Calculated properties

compound & space group & case & measured & method & remark & result \\
\hline
SrLaPt2Ga2 & P-3m1 & - & - & HSE06 hybrid DFT & - & volume per atom 23.5 Å³/atom \\
C15 TaV2 & #227 & -3% uniaxial strain along [110] & - & PET-OMat-S (machine-learned potential) & - & energy relative to the unstrained structure 4.738 meV per atom; σ_uniaxial (tensile > 0) -3.576 GPa \\
zirconium vanadium silicide (ZrVSi) & #129 & - & - & PBEsol+SOC & - & DOS near EF (about ±0.2 eV) 0.494 states/eV per atom \\
intermetallic Nb3CoIr2Al6 & #65 & - & - & HISS & - & computed energy band gap 0.00 eV \\
Sc2SbS & #160 & - & - & r2SCAN meta-GGA & - & resistivity–mean free path product in the basal plane 15.67 10⁻¹⁶ Ω m²; ρ0λ along c 37.20 10⁻¹⁶ Ω m² \\
intermetallic VMn3 & #221 & - & - & SevenNet-0 (machine-learned potential) & - & polycrystalline longitudinal sound velocity 5.944 km/s; transverse elastic wave velocity in the polycrystal 1.322 km/s; elastic-constant Debye temperature TD 200.3 K \\
intermetallic NiAuSn & #139 & - & - & SCAN+rVV10 & - & DOS near EF (about ±0.2 eV) 0.660 states/eV per atom \\
KGeSb & P3m1 & - & - & DFT-LDA & - & ΔEf -0.28 eV/atom \\
intermetallic HfCuNiAl & #216 & on the lattice of HfPdNiAl & - & GGA-PBEsol & - & DOS near EF (about ±0.2 eV) 0.469 states/eV per atom; mean Fermi speed 4.123 10⁵ m/s; largest single-site spin moment (m_max) 0.000 μ_B; unscreened plasma energy averaged over polarisation directions 3.869 eV; bulk resistivity × MFP, directional mean 15.10 10⁻¹⁶ Ω m² \\
copper tantalum selenide & #215 & on the lattice of Cu3AsSe4 & - & HSE06 hybrid DFT & - & computed minimum direct band gap 1.766 eV \\
Ge3Ga3Sb3SeS2 & #157 & +2% uniaxial strain along [11-20] & - & HISS & - & computed energy band gap 1.02 eV \\
yttrium scandium indium nitride (YScInN3) & #156 & - & - & PBEsol on HSE06 bands with spin–orbit coupling & - & hole mobility in the ab plane at 300 K 110.7 cm2/V·s; μh along c at 300 K 139.7 cm2/V·s; in-plane averaged hole mobility μh (strained plane, T = 300 K) 110.7 cm2/V·s; hole drift mobility perpendicular to the plane of strain (T = 300 K) 139.7 cm2/V·s \\
SbAsN6 & #146 & - & - & GGA-PBEsol & - & volume per atom 11.7 Å³/atom \\
SrVF6 & R-3m & +1% biaxial strain in the (11-20) plane & - & GGA-PBEsol & - & softest optical mode frequency at q = 0 (negative if unstable) 12.10 1/cm \\
intermetallic FePt2Ni & #123 & -0.5% biaxial strain in the (001) plane & - & EAM (force field) & - & energy relative to the unstrained structure 0.245 meV per atom; mean biaxial stress (tension positive) -0.630 GPa \\
Y3AlO & Pm-3m & - & - & r2SCAN meta-GGA & - & volume per atom 21.0 Å³/atom \\
magnesium cadmium zinc telluride (MgCdZnTe3) & #186 & - & - & PET-OMAD-S (machine-learned potential) & - & volume per atom 31.8 Å³/atom \\
Na3BrF2 & #164 & - & - & SOGGA11 & - & computed minimum direct band gap 4.305 eV \\
niobium nickel germanide (NbNiGe) & #186 & - & - & PET-OMat-S (machine-learned potential) & - & elastic stiffness constant C44 87.95 GPa; Poisson's ratio from the Hill-averaged bulk and shear moduli 0.298; polycrystalline longitudinal sound velocity 5.666 km/s; transverse elastic wave velocity in the polycrystal 3.039 km/s; elastic-constant Debye temperature TD 412.2 K \\
MgHfBi & P4/nmm & - & - & PET-OMat-S (machine-learned potential) & - & elastic stiffness constant C44 16.08 GPa; Poisson's ratio from the Hill-averaged bulk and shear moduli 0.332; polycrystalline longitudinal sound velocity 3.128 km/s; transverse elastic wave velocity in the polycrystal 1.570 km/s; elastic-constant Debye temperature TD 180.3 K \\
zinc-blende ZnSe & #216 & +2.25% uniaxial strain along [110] & unstrained ZnSe (F-43m): volume 22.76 Å³/atom (diffraction) & LDA+U & - & volume per atom 21.4 Å³/atom \\
Ru2PtCuAl4 & C222 & - & - & GGA-PBEsol & - & softest optical mode frequency at q = 0 (negative if unstable) 95.68 1/cm; dimensionless electron–phonon coupling λel-ph 0.336; electronic mean free path ℓ at 300 K 5.057 nm \\
CuIn2SnBi & P3m1 & on the lattice of AuIn2SnBi & - & HISS & - & softest optical mode frequency at q = 0 (negative if unstable) 26.00 1/cm \\
diphosphorus trisulfide & #14 & on the lattice of As2S3 & - & BEEF-vdW & doubtful: it relaxed to a cell whose proportions differ from the given one's by over 8% & computed energy band gap 2.26 eV \\